Ag2TeO3 (P21/c) was studied in DD-r²SCANH with spin-orbit coupling, where its calculated band gap equals 3.61 eV.

ZnAuGaS3 (P1, no. 1) was studied in r²SCAN+rVV10, where its calculated band gap equals 1.81 eV.

Within HSE, BaMg5O6 (C2/m, no. 12) is found to have a calculated band gap of 4.92 eV.

NaH2AsO4·H2O (P212121, no. 19) was studied in r²SCAN, where its calculated band gap equals 4.86 eV.

Within HSE, Zn2GeO4 (Imma) is found to have a calculated band gap of 3.24 eV. When Zn2GeO4 (R-3) is measured, the band gap is 4.4 eV (powder, diffuse reflectance).

Lu2ZrO5 (Cmcm, no. 63) was studied in DD-RSH-CAM with spin-orbit coupling, where its calculated band gap equals 7.33 eV.

Within HSE, ordered CdTe0.25S0.75 (I-42m, no. 121) is found to have a calculated band gap of 1.82 eV.

Within r²SCAN, LiCN (Pnma, no. 62) is found to have a calculated band gap of 6.12 eV.

Within HSE, GdCrB4 (Pbam, no. 55) is found to have a calculated band gap of 0.00 eV.

Y3SiO (Pnma, no. 62) was studied in r²SCAN, where its calculated band gap equals 0.00 eV.

Within HSE, SrGa2Br6 (R3) is found to have a calculated band gap of 4.19 eV.

Within B3LYP, MgBeGe2P4 (I-4, no. 82) is found to have a calculated band gap of 2.24 eV.

Sr5W3O14 (Cc, no. 9) was studied in HSE, where its calculated band gap equals 3.97 eV.

Within r²SCAN+rVV10, SiTe (Cmc21, no. 36) is found to have a calculated band gap of 0.66 eV. In experiments on SiTe (amorphous), the optical gap is 1.24 eV (mobility edge to mobility edge transition, pump-probe reflectivity).

alpha-GeSe (Pnma) was studied in HSE06 with spin-orbit coupling, where its calculated band gap equals 1.36 eV. Experiment gives GeSe (Pnma) a band gap of 1.13 eV (single crystal, room-temperature absorption).

Y3In2Ga3O12 (Ia-3d, no. 230) was studied in HSE, where its calculated band gap equals 4.57 eV. Measurements on Y3In2Ga3O12 (Ia-3d) find a band gap of 4.96 eV (powder, Cr3+-doped phosphor host).

La2SnO5 (C2/c, no. 15) was studied in r²SCAN+rVV10, where its calculated band gap equals 3.35 eV.

Within DD-RSH-CAM with spin-orbit coupling, ordered Hg0.25Cd0.75S (P-43m, no. 215) is found to have a calculated band gap of 2.09 eV.

Sc3Zr2Sb3 (P63/mcm) was studied in r²SCAN+rVV10, where its calculated band gap equals 0.00 eV.

CuGa5Se8 (P-42m, no. 111) was studied in DD-RSH-CAM with spin-orbit coupling, where its calculated band gap equals 1.86 eV.

Within DD-r²SCANH with spin-orbit coupling, ZnIn2Te4 (I-4, no. 82) is found to have a calculated band gap of 1.61 eV. In experiments on it, the band gap is 1.4 eV (indirect, photoconductivity).

Sr-åkermanite (Sr2MgSi2O7) was studied in r²SCAN+rVV10, where its calculated band gap equals 5.21 eV. As measured, it has an optical gap of 7.29 eV (powder, 10 K, host exciton peak in synchrotron VUV excitation spectrum).

Within HSE, ordered Sc0.5Ga0.5N (Pna21, no. 33) is found to have a calculated band gap of 4.53 eV.

Within DD-r²SCANH with spin-orbit coupling, TlAsO2 (Pca21, no. 29) is found to have a calculated band gap of 3.68 eV.

BaNb2O6 (Pbam, no. 55) was studied in HSE, where its calculated band gap equals 4.14 eV. In the lab, BaNb2O6 (C2221) shows a band gap of 3.84 eV (powder, diffuse reflectance).

Ti3WN6 (Cmc21, no. 36) was studied in G0W0 with spin-orbit coupling, where its calculated band gap equals 1.64 eV.

Within r²SCAN, CuPdSbS3 (P212121) is found to have a calculated band gap of 0.70 eV.

AgCu2SbS4 (I-42m, no. 121) was studied in HSE, where its calculated band gap equals 0.71 eV.

Cu2ZnSiTeS3 (Cm, no. 8) was studied in HSE, where its calculated band gap equals 1.85 eV.

Ca4ZnO5 (I4, no. 79) was studied in HSE, where its calculated band gap equals 4.88 eV.

Within r²SCAN+U, LuCuO2 (R-3m, no. 166) is found to have a calculated band gap of 2.99 eV.

Within HSE, PbGe3Se4 (Pm) is found to have a calculated band gap of 1.16 eV.